KAgTe$_2$ (P4/mbm, #127) was studied in HSEsol, where its magnetic moment equals 0.00 Bohr magnetons per atom.
MnGaAsTe (P-4m2) was studied in DFT-r2SCAN, where its magnetic moment equals 0.02 Bohr magnetons per atom.
Within DFT-HSE06, Cs$_3$Ag$_3$Bi$_2$ (P$\bar{3}$m1, #164) is found to have a calculated direct band gap of 1.89 eV.
Li2VBr4 (Cmmm) was studied in r2SCAN+U, where its calculated direct band gap equals 3.20 eV.
Cs2ThBr6 (Fm-3m) was studied in DFT-HSE06, where its calculated direct band gap equals 5.25 eV.
Within PBEsol, harmonic, UAsN (P4/nmm) is found to have a softest optical mode frequency at q = 0 in GGA-PBEsol (negative if unstable) of 82 cm-1, a GGA-PBEsol frequency of the top Gamma-point phonon excluding the LO shift of 491 cm-1, a PBEsol-calculated frequency of the lowest-lying cell-doubling phonon (negative for an unstable mode) of 44 cm-1, a GGA-PBEsol frequency of the leading phonon instability (negative, 0 if absent) of 0 cm-1, an ω$_{max}$ (PBEsol phonons) of 553 cm-1 and a mean vibrational frequency calculated with the PBEsol functional of 225 cm-1.
Tm2S3 (R-3) was studied in DFT-r2SCAN, where its formation energy from the elements equals -2.38 eV/atom.
Within DFT-r2SCAN, inverse trirutile Cr$_2$TeO$_6$ is found to have a calculated bandgap of 1.73 eV.
CaLa$_2$Cu$_2$O$_6$ (I4/mmm, #139) was studied in DFT-r2SCAN, where its formation energy from the elements equals -2.55 eV/atom.
Within DFT-PBE, La$_5$Ir$_2$ (C2/c, #15) is found to have a formation energy from the elements of -0.54 eV/atom.
Within r2SCAN+rVV10, Rb2Pd3Se4 (Fddd) is found to have a magnetic moment of 0.00 Bohr magnetons per atom.
Within r2SCANh, defect chalcopyrite CdGa$_2$Te$_4$ is found to have a calculated direct band gap of 2.11 eV, a calculated SOC-corrected band gap of 1.81 eV, a mass density of 5.54 g/cm³ and a signed distance to the hull of all other phases (positive above) of -17 meV atom⁻¹. Experimentally, CdGa2Te4 (I-4) has a density of 5.77 g/cm³ (defect chalcopyrite).
Within r2SCAN+rVV10, MgIn$_2$Po$_4$ (I$\bar{4}$2m, #121) is found to have a magnetic moment of 0.00 Bohr magnetons per atom.
Ni$_3$Cu (I4/mmm, #139) was studied in DFT-PBE, where its formation energy from the elements equals 0.03 eV/atom.
Zr$_3$Fe$_2$H$_8$ (Cmmm, #65) was studied in DFT-r2SCAN, where its mass density equals 5.91 g/cm³, its signed distance to the hull of all other phases (positive above) equals 58 meV atom⁻¹, its E$_{coh}$ equals 3.85 eV/atom and its D(E$_F$) equals 0.10 per eV per atom.
KAlTe$_2$ (I$\bar{4}$m2, #119) was studied in DFT-r2SCAN, where its magnetic moment equals 0.00 Bohr magnetons per atom.
Within DFT-r2SCAN, Gd4W4Os11 (R-3m) is found to have a compression modulus of 253 GPa.
Within DFT-r2SCAN, CrMn$_5$AlGe (R3m, #160) is found to have a formation energy from the elements of -0.13 eV/atom.
Within DFT-r2SCAN, HfCo$_5$ (P6$_3$mc, #186) is found to have a maximum local moment m$_{max}$ of 1.85 μB, a μ_0M_s of 1.19 T, an unsigned degree of spin polarisation at E$_F$ of 55 % and a lowest energy among non-FM spin configurations, referenced to FM of 91 meV per magnetic atom.
Within r2SCAN+U, MnReCl$_6$ (R$\bar{3}$, #148) is found to have a magnetic moment of 0.25 Bohr magnetons per atom.
Within DFT-PBE, KNbS$_2$ (P6$_3$/mmc, #194) is found to have a magnetic moment of 0.00 Bohr magnetons per atom.
Ag$_2$BaGeS$_4$ (I$\bar{4}$2m, #121) was studied in DFT-HSE06, where its calculated bandgap equals 1.67 eV. Measurements on it find a band gap of 2.02 eV (powder, UV-Vis-NIR diffuse reflectance).
Within DFT-r2SCAN, BPO$_4$ (P6$_1$, #169) is found to have a formation energy from the elements of -2.46 eV/atom.
Within r2SCAN+rVV10, NaCrCl$_3$ (Cc, #9) is found to have a maximum local moment m$_{max}$ of 3.44 μB, a μ_0M_s of 0.42 T and a lowest energy among non-FM spin configurations, referenced to FM of 11 meV per magnetic atom.